Computed values

| formula | symmetry | case | functional | remark | ω_max(Γ) [cm⁻¹] | experiment |
|---|---|---|---|---|---|---|
| nickeline (NiAs) | P63/mmc | +0.75% uniaxial strain along [0001] | CHGNet 0.3.0 (machine-learned potential) | without LO-TO splitting | 194 | - |
| hcp Ti | - | pressurized to 10 GPa | DFT (PBEsol) | without LO-TO splitting | 241 | - |
| LiNO3 | R-3c, no. 167 | - | PET-OMAD-S (machine-learned potential) | without LO-TO splitting | 1384 | highest zone-centre phonon 1385 cm⁻¹ (single crystal, polarized Raman spectroscopy) |
| TaMo | Pm-3m | - | r2SCAN meta-GGA | without LO-TO splitting | 228 | - |
| Li2O | Fm-3m | at 10 GPa | DFT (PBEsol) | without LO-TO splitting | 598 | Li2O (antifluorite, Fm-3m) at ambient pressure: highest zone-centre phonon 520 cm⁻¹ (powder, Raman spectroscopy) |
| hexagonal close-packed Li | - | - | PET-OMAD-S (machine-learned potential) | without LO-TO splitting | 326 | - |
| CaTiO3 | R-3, no. 148 | - | DFT (PBEsol) | without LO-TO splitting | 690 | - |
| AuCu2In | P-3m1 | - | PET-OMAD-S (machine-learned potential) | without LO-TO splitting | 210 | - |
| rocksalt NaF | Fm-3m, no. 225 | pressurized to 3 GPa | DFT (PBEsol) | without LO-TO splitting | 280 | NaF (Fm-3m) at ambient pressure: highest zone-centre phonon 250.5 cm⁻¹ |
| Li3In2 | R-3m, no. 166 | - | PET-OMAD-S (machine-learned potential) | without LO-TO splitting | 357 | - |
| HgZn2SeTe2 | I-4m2, no. 119 | - | Stillinger-Weber (force field) | without LO-TO splitting | 304 | - |
| InAl2P2Sb | P3m1, no. 156 | - | DFT (PBEsol) | without LO-TO splitting | 403 | - |
| Ba2CuO2Cl | R-3m, no. 166 | uniaxial [0001] strain of +1% | PET-MAD-S 1.6 (machine-learned potential) | without LO-TO splitting | 648 | - |
| fluorite-type LaH2 | Fm-3m | +1% biaxial strain in the (001) plane | PET-MAD-S 1.6 (machine-learned potential) | without LO-TO splitting | 962 | - |
| B1 PbSe | - | -1.6% (001) biaxial strain | PET-MAD-S 1.6 (machine-learned potential) | without LO-TO splitting | 66 | unstrained PbSe (NaCl type, Fm-3m): zone-centre TO phonon 44 cm⁻¹ (77 K) |
| zinc-blende BP | F-43m | at 6 GPa | DFT (PBEsol) | without LO-TO splitting | 837 | BP (zinc blende, F-43m) at ambient pressure: highest zone-centre phonon 794 cm⁻¹ (300 K, Raman scattering) |